ordered AuIn0.5Ga0.5Se2 (I-42m, tetragonal) | optB88-vdW (remark: without LO-TO splitting) | highest zone-center phonon: 238 cm⁻¹
AuSb (I4/mmm, tetragonal) | HSEsol | density of states within about 0.2 eV of the Fermi level: 0.377 states/eV per atom | mean Fermi velocity: 11.21 10⁵ m/s
AgAl2AuO4 (P-6m2, hexagonal) | PBEsol+D3 | bulk modulus: 182 GPa
NiPdV4 (Cmmm, orthorhombic), +1.5% biaxial strain in the (001) plane | GGA-PBEsol | calculated band gap: 0.00 eV
Cu2MnPt (I4/mmm, tetragonal) | BLYP (remark: doubtful: it includes the strain energy of another functional's geometry) | formation energy: -0.16 eV per atom
ordered Sc0.25Al0.5Ga0.25N (Pmm2, orthorhombic) | GGA-PBEsol | static dielectric constant: 10.4
As2CRb2 (C2/m, monoclinic) | GGA-PBEsol | calculated smallest direct gap: 1.504 eV
Ni2P2Zr (P-3m1, trigonal) | r²SCAN | formation energy: -1.00 eV per atom
BeCdSe4Zn2 (R3m, rhombohedral) | PBEsol+U | calculated smallest direct gap: 1.173 eV
A15 Ta3Au (Pm-3n) | HSE12s | calculated band gap: 0.00 eV; vs experiment: band gap 0 eV (A15, a metal, no gap)
CsAgSiC (Ama2) | r²SCAN | mean electronic relative permittivity: 4.475 | long-wavelength refractive index (mean over directions): 2.115
cubic PSn | PET-OMAD-S (machine-learned potential) | bulk modulus: 78 GPa
ordered Al0.75Ga0.25Se2 (P1, triclinic) | r2SCAN+D4 | hole mass (harmonic mean over directions): 1.959 m_e
BeCdSeTe (Pmm2, orthorhombic) | MACE-MPA-0 (machine-learned potential) | energy of mixing from Be2SeTe and Cd2SeTe in the P-4m2 structure: 70.89 meV/atom
CoCu5 (Cmmm, orthorhombic) | r²SCAN | magnetic moment: 0.29 μB per atom
S2Sb2Te (R3m, rhombohedral) | r2SCAN+rVV10 | calculated band gap: 0.79 eV
Ru4TaTi3 (P4/mmm, tetragonal) | PET-OMat-S (machine-learned potential) | bulk modulus: 215 GPa
Ga2SiSe (I-42d) | LDA | bulk modulus: 68 GPa
4Hb-S2Ta | r2SCAN+D3(BJ) | lowest optical phonon at the zone centre (negative if imaginary): 19.43 cm⁻¹
Cd4O3Te (P-43m, cubic) | vdW-DF-cx (remark: doubtful: it includes the strain energy of another functional's geometry) | energy of mixing from CdTe and CdO in the F-43m structure: 131.6 meV/atom
CGe2Sn (R3m, rhombohedral), -1% biaxial strain in the (0001) plane | v2-sregTM | calculated band gap: 0.00 eV
CuPt3Ti4 (Pmmm, orthorhombic) | optB88-vdW (remark: doubtful: it includes the strain energy of another functional's geometry) | formation energy: -0.72 eV per atom
AlB4N3P2 (R3m, rhombohedral) | GGA-PBEsol | volume: 9.1 Å³ per atom
Fe2PbSn (Imm2, orthorhombic) | r²SCAN | formation energy: 0.20 eV per atom
Ag3CuSe6Si2 (P1, triclinic) | TASK | calculated band gap: 1.52 eV
As3H4PRa4 (R3m, rhombohedral) | GGA-PBEsol (remark: doubtful) | mean electronic relative permittivity: 7.578 | long-wavelength refractive index (mean over directions): 2.753
ordered SnS0.25Se0.75 (R-3m, rhombohedral), -1.2% uniaxial strain along [1-100] | GGA-PBEsol | calculated band gap: 0.00 eV; vs experiment: unstrained SnS0.25Se0.75 (alloy, Pnma): band gap 0.94 eV (300 K)
CSiSn2 (Cm, monoclinic) | GGA-PBEsol (remark: doubtful: it relaxed to a cell whose proportions differ from the given one's by over 8%) | density of states within about 0.4 eV of the Fermi level: 0.178 states/eV per atom | highest zone-centre vibration of the computed cell: 534.5 cm⁻¹
ordered AlAs0.875Sb0.125 (P-4m2, tetragonal) | GFN1-xTB (tight binding) | volume: 22.1 Å³ per atom
ordered Cd0.6Zn0.4Se0.6S0.2Te0.2 (Cm, monoclinic) | HSE06 | volume: 26.8 Å³ per atom
Sb2TeZn (R3m, rhombohedral) | rVV10 | volume: 32.7 Å³ per atom
ω-Ti | vdW-DF-cx | density of states within about 0.4 eV of the Fermi level: 1.143 states/eV per atom